DFT results

## YTaC<sub>2</sub> (R-3m)
r2SCAN results
shear strain at peak stress: 20 %
τ<sub>ideal</sub> on (001) along [100]: 24.2 GPa

## LaCo<sub>2</sub>AsN (Cmcm)
r2SCAN results
formation energy: -0.7 eV per atom

## BaLa<sub>3</sub>MgAlO<sub>8</sub> (Pmc2<sub>1</sub>)
HSE06 results
volume per atom: 14 Å³/atom

## Bi<sub>2</sub>GeTe<sub>4</sub> (R-3m)
rev-vdW-DF2 results
calculated direct band gap: 0.50 eV
lab value: band gap = 0.2 eV

## Mn<sub>11</sub>Pd<sub>21</sub> (P4/mmm)
r2SCAN with spin-orbit coupling, self-consistent results
magnetic anisotropy energy density K calculated self-consistently with r²SCAN: -0.50 MJ/m³
MAE per magnetic atom (r2SCAN, self-consistent): -0.136 meV

## Rb2Pb2Te3 (C2/c)
r2SCAN+rVV10 results
formation energy: -0.8 eV per atom

## Na<sub>2</sub>BaSi<sub>2</sub>O<sub>6</sub> (P2<sub>1</sub>)
r2SCAN results
bulk modulus B<sub>0</sub>: 62 GPa

## Na<sub>2</sub>O<sub>2</sub> (P-62m)
AFQMC on cohesion (with the RPA's size correction) results
E<sub>coh</sub> (AFQMC): 3.16 eV per atom
relative correlation contribution to the cohesive energy: 53 %

## Sc<sub>3</sub>Co<sub>2</sub>Si<sub>3</sub> (Cmcm)
r2SCAN results
shear modulus G: 86 GPa
modulus of elasticity in tension: 211 GPa

## Co<sub>9</sub>Si<sub>4</sub>B<sub>2</sub> (I-42m)
r2SCAN results
largest atom-resolved magnetic moment: 0.85 μ_B
net magnetization: 0.498 T
Fermi-level spin polarization magnitude: 17 %
energy advantage of parallel spin alignment over the best alternative arrangement: 44 meV per magnetic atom

## KAlO<sub>2</sub> (Fd-3m)
G0W0@r2SCAN results
calculated spin-orbit-corrected G0W0 minimum direct gap: 6.07 eV
calculated difference between the direct and fundamental band gaps (G0W0+SOC): 0.00 eV

## Sc<sub>3</sub>P<sub>2</sub> (Pnma)
r2SCAN results
volume per atom: 19 Å³/atom

## MgGaAlS<sub>4</sub> (I-4)
r2SCAN results
shear modulus G: 24 GPa
modulus of elasticity in tension: 61 GPa

## YFe8In4 (I4/mmm)
r2SCAN results
bulk modulus B<sub>0</sub>: 112 GPa

## SrEr<sub>2</sub>S<sub>4</sub> (Pnma)
HSE06 results
formation energy: -2.4 eV per atom

## FeCd (P6/mmm)
r2SCAN results
largest atom-resolved magnetic moment: 2.93 μ_B
net magnetization: 0.00 T
Fermi-level spin polarization magnitude: 0.00 %
energy advantage of parallel spin alignment over the best alternative arrangement: -14 meV per magnetic atom